Calculated properties

PW91 predicts that LaH2F in P6/mmm has a volume of 17.6 Å3/atom. BLYP gives Sc4InN5 in R-3m (under biaxial strain of -0.8% in the (0001) plane) a volume of 12.1 Å3/atom. DFT-PBE gives Ga5AlN5P in P3m1 a volume of 12.9 Å3/atom. PBE+U predicts that GeSiO4 in I-4 has a volume of 15.0 Å3/atom. GFN1-xTB (tight binding) predicts that GeSn3 in P2/m has a volume of 31.1 Å3/atom. Experimentally, unstrained SiC (24-layer polytype, R3m) has a volume of 10.37 Å³/atom (diffraction). PET-OMAD-S (machine-learned potential) predicts that SiC in P3m1 (-3% biaxial strain in the (10-10) plane) has a volume of 9.9 Å3/atom. MACE-MPA-0 (machine-learned potential) gives PbRuO3 in Pm-3m (7.5 GPa) a volume of 12.3 Å3/atom. PET-MAD-S 1.6 (machine-learned potential) predicts that NbTiCSi in P4/mmm (at 4.5 GPa) has a volume of 13.3 Å3/atom. When C (P63/mmc) is measured, the volume is 8.82 Å³/atom (diffraction). optB88-vdW gives graphite (carbon) in P6_3/mmc a volume of 8.7 Å3/atom. DFT (LDA) predicts that YCuTe2 in P3m1 has a volume of 26.5 Å3/atom. As measured, Ge2N2O (Cmc21) has a volume of 13.68 Å³/atom (diffraction). PET-OMAD-S (machine-learned potential) gives Ge2N2O in Cc a volume of 9.6 Å3/atom. DFT-r2SCAN gives Cu2CN2 in I4/mmm a volume of 12.2 Å3/atom. DFT-r2SCAN predicts that Ta4WC5 in R-3m (-0.75% biaxial strain in the (0001) plane) has a volume of 10.9 Å3/atom. When AgAlTe2 (I-42d) is measured, the volume is 29.31 Å³/atom (diffraction). PW91 predicts that silver aluminum ditelluride in P-3m1 has a volume of 25.4 Å3/atom. PET-OMat-S (machine-learned potential) predicts that MnFe3Ge8 in C222 (under uniaxial strain of +1% in the [010] direction) has a volume of 14.7 Å3/atom. PET-MAD-S 1.6 (machine-learned potential) gives InC in Fm-3m a volume of 13.7 Å3/atom. SevenNet-l3i5 (machine-learned potential) predicts that Ba2TiPbO6 in Amm2 (under biaxial strain of +1.2% in the (100) plane) has a volume of 15.5 Å3/atom. GFN1-xTB (tight binding) gives Ga3AlP2As2 in Cm a volume of 22.7 Å3/atom. MACE-MPA-0 (machine-learned potential) gives CsKCl2 in R-3m (at 2 GPa) a volume of 34.2 Å3/atom. DFT (LDA) predicts that GeYSbS4 in I-4m2 has a volume of 22.0 Å3/atom. rev-vdW-DF2 predicts that SnGeO2 in P4mm has a volume of 16.0 Å3/atom. DFT-PBE gives Re6SnGeC2 in P4/mmm a volume of 13.9 Å3/atom. PET-OMAD-S (machine-learned potential) predicts that Au5Bi in R32 has a volume of 18.7 Å3/atom. PET-MAD-S 1.6+D3(BJ) (machine-learned potential) predicts that CdZnCl4 in C2/m (+2.4% biaxial strain in the (100) plane) has a volume of 23.5 Å3/atom.